Calculated properties

rhombohedral aluminum trifluoride; PBEsol (remark: without LO-TO splitting); highest optical phonon frequency at Γ: 694 cm⁻¹
Sn₃Ti₂S₁₀ in #12, +2.25% strain applied along the [010] axis; PBE+D3(BJ); maximum first-shell S–neighbour separation r_max: 2.617 Å; average lateral strain: -0.606 %
GeSi₃O₈ in #47, at 15 GPa; GW (G0W0@PBEsol); theoretical band gap: 7.5 eV
Ti2MoIrSi4 in Pm, -1.5% biaxial strain in the (001) plane; r2SCAN (remark: doubtful: the average over energy may be far from the value at the Fermi level itself, and can even change the other way); density of states N(E) averaged over approximately E_F ± 0.2 eV: 0.429 states/eV per atom
A15 AuTa₃ in #223; PET-OMat-S (machine-learned potential) (remark: without LO-TO splitting); highest optical phonon frequency at Γ: 220 cm⁻¹
tin carbide (SnC) in #186, (0001)-plane biaxial strain: +3%; HSE06@PBE; theoretical band gap: 1.2 eV
AgO₄I in #121; PBE+D3(BJ) (remark: doubtful: the gap is so narrow that the bands may be crossed or inverted); theoretical band gap: 0.1 eV; vs expt.: AgO4I (I41/a): band gap 1.69 eV (direct)
Ga₅CoHf in #123; optB88-vdW; cell volume per atom: 16 A^3/atom
CuTiPtMo₉ in #99; LDA (remark: doubtful: it includes the strain energy of another functional's geometry); ΔE_f: 0.1 eV/atom
WTaSi₄ in #65; AM05; theoretical band gap: 0.0 eV
CuPt-type GaInP₂, at 1.5 GPa; GFN1-xTB (tight binding); cell volume per atom: 24 A^3/atom
SnGe in #186; GFN1-xTB (tight binding); Hill shear modulus: 23.58 GPa; VRH Young's modulus: 63.09 GPa; ΔE (vs. P3m1 phase): -31.41 meV atom⁻¹; polycrystalline Poisson's ratio ν (Hill average): 0.338; H_V (empirical estimate): 3.560 GPa; isotropic aggregate V_P: 4.140 km s⁻¹
SnHfS₄ in #164, lattice fixed to that of HfSnSe₄; revTPSS; theoretical min. direct gap: 1.841 eV
EuMg2Sb2 in P-3m1, at 6 GPa; PBE; net magnetization: 1.4 μB per atom; vs expt.: EuMg2Sb2 (trigonal CaAl2Si2-type, P-3m1) at ambient pressure: saturation moment per atom 1.4 μB (single crystal, in a saturating field, 1.8 K, isothermal magnetization up to 5.5 T)
SnCuInAg in #31, sheared by +3.6% between the [100] and [010] axes; PBEsol; nearest-neighbor distance averaged over all atoms: 2.689 Å; shortest Sn–neighbor distance in the first coordination shell: 2.710 Å; maximum first-shell Sn–neighbour separation r_max: 3.390 Å
NiPtFe₂ in #47, (010)-plane biaxial strain: -0.8%; MACE-MPA-0 (machine-learned potential); cell volume per atom: 13 A^3/atom
titanium monosilicide (TiSi) in #65, -0.8% strain applied along the [001] axis; LDA; density of states N(E) averaged over approximately E_F ± 0.2 eV: 0.553 states/eV per atom; strain energy: 0.546 meV atom⁻¹; axial stress under uniaxial loading (tensile positive): -1.516 GPa
NiMoWAl in #216; LAK; theoretical band gap: 0.0 eV
TlO₄Cl in #216, (001) biaxial strain, ε_∥ = +3%, ε_⊥ = 0; PBE (remark: doubtful); hole effective mass m_h* harmonically averaged over directions: 4.117 m0
GeSi3 in Pmn21, -0.75% biaxial strain in the (001) plane; GFN1-xTB (tight binding); lowest q = 0 optical phonon frequency ν_opt (minus sign if imaginary): 80.90 cm⁻¹
ZnMgS₂ in #156; PBE; ρ_calc: 2.951 g/cm3; nearest-neighbor distance averaged over all atoms: 2.386 Å; cell parameter a: 3.943 Å; cell parameter along the c axis: 6.427 Å; mean distance between the magnesium site and the 4 closest atoms: 2.438 Å
Ni₁₁PdFe₂Mn₂ in #38; PBEsol; maximum first-shell Fe–neighbour separation r_max: 2.551 Å
hafnium dioxide (HfO₂) in #137, at 8 GPa; PET-OMAD-S+D3(BJ) (machine-learned potential); cell volume per atom: 10 A^3/atom; vs expt.: HfO2 (P21/c) at ambient pressure: volume 11.53 Å³/atom (diffraction)
ZnMg₃S₃Se in #25, (001)-plane biaxial strain: -2%; PET-MAD-S 1.6 (machine-learned potential); cell volume per atom: 22 A^3/atom